DFT results

Fr₂H₆Zr (P3̄m1); DFT-PBEsol (remark: without LO-TO splitting); top zone-centre optical mode 1503 cm⁻¹
IrO₄W (I4₁md), -1.6% uniaxial strain along [100]; DFT-PBEsol; volume per atom 10.9 Å^3/atom
C₈H₇NO₂ (P2₁), at 1 GPa; r²SCAN+D3(BJ); lowest Γ-point phonon frequency excluding acoustic modes (imaginary reported as negative) 54.36 cm⁻¹
LaYO3 (P-6m2), -1.6% biaxial strain in the (0001) plane; DFT (LDA); m_e* 0.52 m0
Ti3VB4 (Cm), -0.75% uniaxial strain along [100]; DFT-r2SCAN; a 6.383 Å; b lattice parameter 6.048 Å; lattice parameter c 4.488 Å; theoretical density 4.876 g/cm3; nearest-neighbor distance averaged over all atoms 2.055 Å; minimum first-shell coordination distance d_min of V 2.300 Å
BrHSTi (R3m), on the lattice of TiSHCl; HSE06+BSE; binding energy E_b of the lowest-energy direct exciton 0.262 eV; spectral position of the lowest-energy bright exciton 2.035 eV; absorption edge at α = 10 μm⁻¹ 1.921 eV
Al₂B₆Li (P6/mmm); DFT-PBEsol; volume per atom 8.3 Å^3/atom
Ba₂NbO₆Tl (I4/m); DFT-HSE06; ΔE_f -2.47 eV/atom
NbW (Amm2), +1.6% uniaxial strain along [001]; MACE-MPA-0 (machine-learned potential); E_strain 2.527 meV/atom; uniaxial stress (+ tensile, − compressive) 3.029 GPa
C₂₆H₁₂Br₄FeO₂S₁₂ (C2/c), +1% biaxial strain in the (001) plane; rVV10; volume per atom 15.0 Å^3/atom; vs lab value: unstrained C26H12Br4FeO2S12 (C2/c): volume = 15.47 Å³/atom (296 K, diffraction)
Al₃GeIrSnY₃ (P6̄), -1.5% uniaxial strain along [11-20]; DFT-PBEsol; volume per atom 20.1 Å^3/atom
HfO₆TaY (P3̄1c); vdW-DF-cx; ΔE_f -3.59 eV/atom
Au₃CoNi₃ (Imm2); DFT-HSE06; theoretical energy band gap 0.00 eV
calcium tetraborate (Cmcm), +1.2% biaxial strain in the (001) plane; DFT-r2SCAN; m_e* 0.79 m0
ordered Sr₂AlGeAs₀.₅P₀.₅ (Pm); DFT-HSE06; absorption edge at α = 10 μm⁻¹ 1.357 eV; spectral reflectance at 589 nm 35.45 %; real part of the complex refractive index at 589 nm 3.546; real part of the complex refractive index at 193 nm 1.313; k (193 nm) 1.820
chalcopyrite AGS (I4̄2d); GLLB-SC; theoretical E_g^dir 2.307 eV; vs lab value: band gap = 2.56 eV